Formula & Space group & System & Functional & Remark & Result & observed \\
\hline
Fe3Co2Pt & P4/mmm & - & GGA-PBEsol & - & formation energy -0.07 eV/atom & - \\
orthorhombic ClHLi$_2$S & No. 74 & - & GGA-PBEsol & - & static dielectric constant 5.0 & - \\
trigonal AuSbSe$_2$ & No. 156 & - & revTPSS & doubtful: it includes the strain energy of another functional's geometry & formation energy 0.14 eV/atom & - \\
orthorhombic Ge$_2$O$_8$SiZr & No. 65 & - & rigid-ion Morse (force field) & - & volume 10.0 Å³/atom & - \\
trigonal C$_4$Ge$_2$Nb$_3$Si$_3$ & No. 156 & at a pressure of 20 GPa & GGA-PBE & - & density of states within about 0.4 eV of the Fermi level 0.399 states/eV per atom & - \\
hexagonal MgO$_3$Zn$_2$ & No. 186 & - & SevenNet-l3i5 (machine-learned potential) & - & volume 12.3 Å³/atom & - \\
CdHg4Te5 & I-4m2 & - & SevenNet-0+D3(BJ) (machine-learned potential) & - & bulk modulus 40 GPa & - \\
monoclinic As$_4$Bi$_2$SeTe$_8$ & No. 8 & in the Bi$_2$Sb$_4$SeTe$_8$ lattice & DFT-LDA & - & calculated smallest direct gap 0.403 eV & - \\
orthorhombic B$_2$Na$_3$NbO$_{12}$Ta$_2$ & No. 38 & - & r²SCAN & - & formation energy -2.77 eV/atom & - \\
trigonal CGe$_5$Si$_6$ & No. 156 & at a pressure of 4 GPa & GGA-PBE & - & change in volume -4.371 % & - \\
trigonal AlAuTe$_2$ & No. 156 & (0001)-plane biaxial strain: -3.6%, cell clamped out of plane & GGA-PBEsol & - & mean distance to the nearest neighbour 2.582 Å; shortest distance from Al to its first shell of neighbours 2.526 Å; longest distance from Al to its first shell of neighbours 2.685 Å & - \\
fcc Ir & No. 225 & - & GGA-PBEsol & - & elastic constant C44 280.9 GPa; Poisson's ratio (Hill average) 0.241; longitudinal speed of sound in a polycrystal 5.591 km/s; transverse speed of sound in a polycrystal 3.264 km/s; elastic Debye temperature 446.8 K & C44 = 256 GPa (single crystal, 300 K), Poisson's ratio = 0.26, longitudinal speed of sound = 5.38 km/s (298 K), transverse speed of sound = 3.145 km/s (298 K, quasi-isotropic), Debye temperature = 420 K (calorimetric, limit T to 0 K) \\
rhombohedral ordered Ta$_{0.5}$Nb$_{0.5}$Co$_2$ & No. 166 & +3% (0001) biaxial strain & MACE-MPA-0 (machine-learned potential) & - & energy relative to the unstrained cell 22.62 meV/atom; mean in-plane stress, positive in tension 9.214 GPa & - \\
trigonal Ge$_3$Sb$_4$ & No. 159 & - & r²SCAN & - & formation energy 0.22 eV/atom & - \\
cubic HNa & No. 225 & -2.4% uniaxial strain parallel to [001] & PBE+D3(BJ) & - & static dielectric constant 8.6 & - \\
orthorhombic Al$_6$As$_6$GaP & No. 44 & shear strain of +4.5% between the [010] and [100] directions & GGA-PBEsol & - & hole mass (harmonic mean over directions) 0.222 m_e; energy relative to the unstrained cell 4.052 meV/atom; shear stress 1.252 GPa & - \\
trigonal BrClCuLi & No. 156 & - & GGA-PBEsol & - & volume 20.9 Å³/atom & - \\
Pb2SnSe3 & P-3m1 & at 1 GPa & GGA-PBE & without LO-TO splitting & highest zone-center phonon 151 cm-1 & - \\
orthorhombic Ag$_6$CdLi$_5$Sn$_4$ & No. 42 & -1% uniaxial strain parallel to [001] & CHGNet 0.3.0 (machine-learned potential) & - & volume 18.8 Å³/atom & - \\
trigonal CSi & No. 156 & +3% [0001] uniaxial strain, lateral dimensions fixed & GGA-PBE & - & calculated band gap 1.84 eV & unstrained CSi (phase not stated): band gap = 3.26 eV \\
3R-AgInO$_2$ & - & -3.6% (10-10) biaxial strain & HSE06+D4 & - & calculated smallest direct gap 2.853 eV & unstrained AgInO2 (3-layer polytype, R-3m): smallest direct gap = 3.0 eV (powder, diffuse reflectance) \\
triclinic AlMnO$_3$ & No. 2 & - & GGA-PBE & - & largest spin moment on one atom 3.065 μB & - \\
rhombohedral AlO$_3$Y & No. 148 & - & DFT-LDA & - & formation energy -3.62 eV/atom & AlO3Y (perovskite, Pnma): formation enthalpy = -1813.4 kJ/mol, or -3.7589 eV/atom (298 K) \\
VSn2S3Se3 & P3m1 & -3% biaxial strain in the (0001) plane, other dimensions held & PBE+D3(BJ) & - & density of states within about 0.2 eV of the Fermi level 0.203 states/eV per atom; spin polarisation near the Fermi level 48.00 %; largest spin moment on one atom 1.114 μB; energy relative to the unstrained cell 20.40 meV/atom; mean in-plane stress, positive in tension -5.187 GPa & - \\